Simulation summary

## rhombohedral scandium telluride Sc2Te3 in #167
PBEsol results
bulk modulus K: 52 GPa

## tetragonal In-Ni-Cu compound In2NiCu in #123, on the lattice of Mg2NiCu
rMS-RPBEl results
average DOS within approximately ±0.2 eV of the Fermi level: 0.238 states/eV per atom
mean Fermi velocity ⟨vF⟩: 10.36 10⁵ m/s

## tetragonal Na2RbBN2 in #139
MS1 results
cell volume per atom: 16 Å³ per atom

## monoclinic Au2SrBa4S7O in #8
HSE06 results
computed band gap: 1.1 eV

## monoclinic PbGe5P6 in #8
HSE06+D3(BJ) results
average DOS within approximately ±0.4 eV of the Fermi level: 0.056 states/eV per atom

## Sr4NiPtCu2P4 in Imm2, -2% biaxial strain in the (001) plane
PBEsol results
average DOS within approximately ±0.4 eV of the Fermi level: 0.343 states/eV per atom
ΔE vs. the undeformed cell: 7.843 meV atom⁻¹
⟨σ∥⟩ (tension positive): -3.136 GPa

## B19 PtNb
PBEsol results
average DOS within approximately ±0.2 eV of the Fermi level: 0.834 states/eV per atom
mean Fermi velocity ⟨vF⟩: 4.138 10⁵ m/s
arithmetic mean of the Voigt and Reuss shear moduli: 120.5 GPa
VRH-averaged elastic modulus E: 312.4 GPa
Poisson's ratio (Hill): 0.296
longitudinal sound speed in the polycrystalline material: 5.256 km/s

## rhombohedral B2Ga2Al3As7 in #160
r2SCAN+D3(BJ) results
remark: doubtful: it includes the strain energy of another functional's geometry
formation energy per atom: -0.2 eV atom⁻¹

## tetragonal Sr-Rh-Ga compound SrRhGa in #129
HSE06 results
lowest zone-centre optic mode frequency (negative when imaginary): 91.76 1/cm

## wurtzite SiGe in P63mc, at 2 GPa
r2SCANh results
computed band gap: 1.1 eV
measured: Si0.5Ge0.5 (alloy, amorphous): optical gap = 1.43 eV (film, hydrogenated a-Si,Ge:H, about 50 at.% Ge, magnetron sputtered, Tauc plot)

## orthorhombic AlBN2 in #31
PET-OMAD-S (machine-learned potential) results
remark: without LO-TO splitting
highest Γ-point phonon frequency: 1012 1/cm

## hcp Ni, +1.5% shear strain between [1-100] and [11-20]
r²SCAN results
average DOS within approximately ±0.2 eV of the Fermi level: 1.497 states/eV per atom
mean Fermi velocity ⟨vF⟩: 2.605 10⁵ m/s
degree of spin polarisation around EF: -80.39 %
maximum site-projected spin moment: 0.732 μ_B
ΔE vs. the undeformed cell: 0.875 meV atom⁻¹
shear stress: 1.772 GPa
measured: unstrained Ni (Fm-3m): ordered moment = 0.6 μB (for Ni, reduced to saturation at 0 K)